orthorhombic WHfIr₂O₈ [Pmmm], keeping the WRuIr₂O₈ lattice / DFT (PBEsol) / electronic density of states near the Fermi level (within about 0.4 eV) 0.393 states/eV per atom
rhombohedral SrTi₃O₆ [R32] / DFT (PBE) / total magnetic moment per atom 0.2 μ_B/atom
InWO2 [R-3m] / DFT (r2SCAN) (remark: doubtful: it includes the strain energy of another functional's geometry) / ΔEf -1.2 eV per atom
triclinic Li₃AlAs₂Mo₂O₁₄ [P1̄], under uniaxial strain of +1.2% in the [001] direction / AM05 / computed smallest valence-to-conduction band gap at the same k-point 2.681 eV
ZrCl4 [P2/c], +2.4% uniaxial strain along [100] / PET-MAD-S 1.6+D3(BJ) (machine-learned potential) / E_strained − E_unstrained 0.761 meV/atom / axial stress under uniaxial loading (tensile positive) 0.342 GPa
molybdic anhydride, free-standing 2D crystal, under an in-plane biaxial strain of +0.75% / PET-OMAD-S (machine-learned potential) / E_strained − E_unstrained 0.951 meV/atom / average in-plane stress σ2D (+ tensile, − compressive) 1.122 N/m
rhombohedral rhenium ditelluride [R3m] / DFT-LDA / ΔEf 0.2 eV per atom
monoclinic Hf₂WTiO₈ [Pm] / DFT (r2SCAN) (remark: doubtful: it includes the strain energy of another functional's geometry) / ΔEf -3.2 eV per atom
tetragonal KMgBi [P4/nmm] / GW (G0W0@PBE) / computed smallest valence-to-conduction band gap at the same k-point 0.853 eV [expt.: band gap 0.02 eV (single crystal, 5.2 K, scanning tunnelling spectroscopy)]
tetragonal Na₂NiCl₄ [I4₁/amd], +1.5% isotropic strain within the (001) plane / DFT (PBEsol) / strain component in the direction normal to (001) -2.049 %
rhombohedral LuGa₂AlO₆ [R3] / MACE-MPA-0+D3(BJ) (machine-learned potential) (remark: without LO-TO splitting) / highest-frequency Γ mode without LO–TO splitting 667 1/cm
orthorhombic TaW₃N₄ [Amm2], +2% isotropic strain within the (001) plane / BLYP / electronic density of states near the Fermi level (within about 0.2 eV) 0.527 states/eV per atom / E_strained − E_unstrained 18.20 meV/atom / ⟨σ∥⟩ (tension positive) 12.50 GPa
orthorhombic SrPbHf₂O₆ [Pmm2] / MACE-MPA-0 (machine-learned potential) / B0 149 GPa
TaNbMo₂Se₈, free-standing 2D crystal, in-plane uniaxial ε = +1.5%, ⊥ shortest lattice translation / DFT (PBE) / electronic density of states near the Fermi level (within about 0.2 eV) 0.591 states/eV per atom / E_strained − E_unstrained 2.169 meV/atom / uniaxial stress (tension positive) 1.325 N/m
Nb2S5 [I4/mmm], at 6 GPa / DFT-LDA / electronic density of states near the Fermi level (within about 0.2 eV) 0.402 states/eV per atom
tetragonal Pt₂CuAl [P4/mmm], uniaxial [110] strain of +3%, laterally clamped / TPSS / electronic density of states near the Fermi level (within about 0.2 eV) 0.185 states/eV per atom / average Fermi velocity 6.249 10⁵ m/s
hexagonal aluminium nitride [P6₃/mmc] / DFT-LDA / atomic volume 15 Å^3/atom [expt.: AlN (P63mc): volume 10.43 Å³/atom (diffraction)]
w-indium mononitride, under uniaxial strain of -0.75% in the [11̄00] direction / DFT (r2SCAN) / E_strained − E_unstrained 0.491 meV/atom / axial stress under uniaxial loading (tensile positive) -1.185 GPa
BaInCrO4 [P-6] / DFT (r2SCAN) / highest spin moment of any atom 2.920 μB
SnO2 [I4/m], -0.8% uniaxial strain along [001] / DFT (PBE) / mean ε_trans 0.258 %
rocksalt zirconium(III) nitride / revTPSS / atomic volume 12 Å^3/atom [expt.: volume 11.99 Å³/atom (diffraction)]
rhombohedral ordered Mg₀.₅Hg₀.₅Se [R3m] / HSE06@PBE / computed electronic band gap 1.2 eV
ThSi2 [I4/mmm] / DFT (PBEsol) (remark: doubtful) / electronic density of states near the Fermi level (within about 0.2 eV) 0.705 states/eV per atom
monoclinic YInGa₄Al₂N₈ [Pm], under uniaxial strain of +2.4% in the [100] direction / GLLB-SC / average electron effective mass 0.22 m_e
orthorhombic Fe₂Pt₃Ni₃ [Cmmm] / EAM (force field) / B0 193 GPa
tetragonal hafnium germanate [P4̄m2] / HSEsol / computed electronic band gap 2.4 eV
δ-molybdenum mononitride [P6₃mc], under uniaxial strain of -3% in the [11̄00] direction / PET-MAD-S 1.6 (machine-learned potential) / atomic volume 10 Å^3/atom [expt.: unstrained MoN (P63mc): volume 10.01 Å³/atom (diffraction)]
VN [Fm-3m], at 9 GPa / DFT (PBEsol) / electronic density of states at the Fermi level N(EF) 0.813 states/eV per atom / average Fermi velocity 4.698 10⁵ m/s
α-titanium [P6₃/mmc] / rev-vdW-DF2 / C13 83.23 GPa / C33 193.3 GPa / C44 38.65 GPa [expt.: C13 69 GPa (α, hexagonal close-packed, single crystal, 298 K, adiabatic), C33 180.7 GPa (α, hexagonal close-packed, single crystal, 298 K, adiabatic), C44 46.7 GPa (hcp, single crystal, 298 K)]
L21 MnNi₂Si / DFT (PBEsol) (remark: without LO-TO splitting) / highest-frequency Γ mode without LO–TO splitting 290 1/cm
tetragonal WGeSi [I4mm], -3% isotropic strain within the (001) plane / DFT (PBEsol) / strain component in the direction normal to (001) 1.580 %
rhombohedral NiCu₄ [R3̄m] / EAM (force field) / B0 135 GPa